Simulation summary

At the MACE-MPA-0 (machine-learned potential) level, Mg2AsBr [R3m] shows a Voigt–Reuss–Hill shear modulus of 10.42 GPa, an E_Hill of 28.04 GPa, a C11 of 61.99 GPa, a C12 of 35.75 GPa, a C13 of 11.69 GPa and a C33 of 43.34 GPa.
According to MACE-MPA-0 (machine-learned potential), Ti7Ag3Al4 [P4mm] has a Voigt–Reuss–Hill shear modulus of 56.81 GPa, an E_Hill of 148.4 GPa, a C11 of 196.0 GPa, a C12 of 73.13 GPa, a C13 of 107.9 GPa and a C33 of 179.1 GPa.
At the GFN1-xTB (tight binding) level, rhombohedral ordered InP0.25As0.75 [#160] shows a Voigt–Reuss–Hill shear modulus of 15.25 GPa, an E_Hill of 41.93 GPa, a C11 of 79.73 GPa, a C12 of 46.79 GPa, a C13 of 40.85 GPa and a C33 of 87.24 GPa.
According to PBE, cubic perovskite BTO has a Voigt–Reuss–Hill shear modulus of 106.4 GPa, an E_Hill of 262.2 GPa, a C11 of 282.6 GPa, a C12 of 103.4 GPa and a C44 of 119.4 GPa. When it is measured, the Young's modulus is 120 GPa (cubic, ceramic, above Tc), the C11 is 214 GPa (cubic), the C12 is 140 GPa (cubic) and the C44 is 119 GPa (cubic). When BaTiO3 (tetragonal, P4mm) is measured, the shear modulus is 67 GPa (polycrystal, 293 K, isotropic average from single-crystal data).
According to GFN1-xTB (tight binding), Al3PAs2 [P3m1] has a Voigt–Reuss–Hill shear modulus of 31.06 GPa, an E_Hill of 80.93 GPa, a C11 of 117.8 GPa, a C12 of 47.94 GPa, a C13 of 39.48 GPa and a C33 of 125.9 GPa.
At the PET-OMat-S (machine-learned potential) level, trigonal Ge1 Si5 [#156] shows a Voigt–Reuss–Hill shear modulus of 58.27 GPa, an E_Hill of 141.5 GPa, a C11 of 168.1 GPa, a C12 of 44.37 GPa, a C13 of 35.23 GPa and a C33 of 175.9 GPa.
At the PBEsol level, orthorhombic As2 Ga3 Sb1 [#44] (in the unit cell of In3As2Sb) (remark: doubtful) shows a Voigt–Reuss–Hill shear modulus of 26.66 GPa, an E_Hill of 54.36 GPa, an isotropic Poisson ratio (VRH) of 0.019, a polycrystalline longitudinal sound velocity of 3.518 km s⁻¹, a v_t (polycrystal) of 2.463 km s⁻¹ and a Debye characteristic temperature from elastic data of 255.5 K.
At the PET-OMat-S+D3(BJ) (machine-learned potential) level, monoclinic Bi1 Sb3 Te6 [#12] shows a Voigt–Reuss–Hill shear modulus of 15.83 GPa, an E_Hill of 40.48 GPa, a frequency of the highest optical mode at Γ in the computed cell of 155.1 1/cm, a relative energy E_rel (reference: Pm ordering) of -0.384 meV per atom and an isotropic Poisson ratio (VRH) of 0.279. As measured, Bi1 Sb3 Te6 (alloy, R-3m) has a shear modulus of 20 GPa (ultrasonic pulse-echo). As measured, Bi0.5Sb1.5Te3 (alloy, R-3m) has a Young's modulus of 48 GPa (polycrystal, ball milled, spark plasma sintered, grain size about 0.5 um, PEM) and a Poisson's ratio of 0.36 (polycrystal, zone melted, normal to growth direction).
At the r2SCAN level, diamond cubic Si [Fd-3m] shows a Voigt–Reuss–Hill shear modulus of 68.89 GPa, an E_Hill of 167.4 GPa, a C11 of 168.7 GPa, a C12 of 62.46 GPa and a C44 of 81.96 GPa. In the lab, Si (Fd-3m) shows a shear modulus of 63.7 GPa (diamond cubic, 300 K, square root of c44(c11-c12)/2 from single-crystal constants), a Young's modulus of 169 GPa (diamond, 298 K, in the (111) plane), a C11 of 165.6 GPa (298 K), a C12 of 63.9 GPa (cubic, single crystal, 298 K) and a C44 of 79.2 GPa (diamond, single crystal).
According to MACE-MPA-0 (machine-learned potential), hexagonal C2 Cr1 Nb1 [#187] has a Voigt–Reuss–Hill shear modulus of 112.1 GPa, an E_Hill of 299.6 GPa, a C11 of 425.9 GPa, a C12 of 218.3 GPa, a C13 of 233.6 GPa and a C33 of 533.5 GPa.
According to MACE-MPA-0 (machine-learned potential), orthorhombic B1 Ga1 P1 Sb1 [#25] (remark: doubtful: the cell is unstable against strain in DFT) has a Voigt–Reuss–Hill shear modulus of 31.35 GPa, an E_Hill of 82.94 GPa, an isotropic Poisson ratio (VRH) of 0.323, a polycrystalline longitudinal sound velocity of 4.830 km s⁻¹, a v_t (polycrystal) of 2.470 km s⁻¹ and a Debye characteristic temperature from elastic data of 309.6 K.
At the PET-MAD-S 1.6 (machine-learned potential) level, trigonal Al1 Ga1 In1 N3 [#156] shows a Voigt–Reuss–Hill shear modulus of 87.15 GPa, an E_Hill of 224.3 GPa, a C11 of 298.9 GPa, a C12 of 119.3 GPa, a C13 of 98.64 GPa and a C33 of 348.9 GPa.
At the PET-OMat-S (machine-learned potential) level, cubic perovskite lead metastannate [#221] shows a Voigt–Reuss–Hill shear modulus of 79.09 GPa, an E_Hill of 200.6 GPa, a C11 of 258.9 GPa, a C12 of 86.76 GPa and a C44 of 74.74 GPa.
According to MACE-MPA-0 (machine-learned potential), orthorhombic Mn2 Ni6 Pd3 Pt1 [#25] has a Voigt–Reuss–Hill shear modulus of 77.12 GPa, an E_Hill of 201.6 GPa, an isotropic Poisson ratio (VRH) of 0.307, a polycrystalline longitudinal sound velocity of 5.161 km s⁻¹, a v_t (polycrystal) of 2.722 km s⁻¹ and a Debye characteristic temperature from elastic data of 385.5 K.
According to PET-MAD-S 1.6+D3(BJ) (machine-learned potential), In3Ga3N4Sb2 [Cm] has a Voigt–Reuss–Hill shear modulus of 28.50 GPa, an E_Hill of 77.33 GPa, an isotropic Poisson ratio (VRH) of 0.357, a polycrystalline longitudinal sound velocity of 4.371 km s⁻¹, a v_t (polycrystal) of 2.063 km s⁻¹ and a Debye characteristic temperature from elastic data of 265.6 K.
According to rVV10, molybdenum(VI) oxide-II has a Voigt–Reuss–Hill shear modulus of 43.20 GPa, an E_Hill of 103.3 GPa, a relative energy E_rel (reference: Pnma structure) of -0.04 meV per atom and an isotropic Poisson ratio (VRH) of 0.195.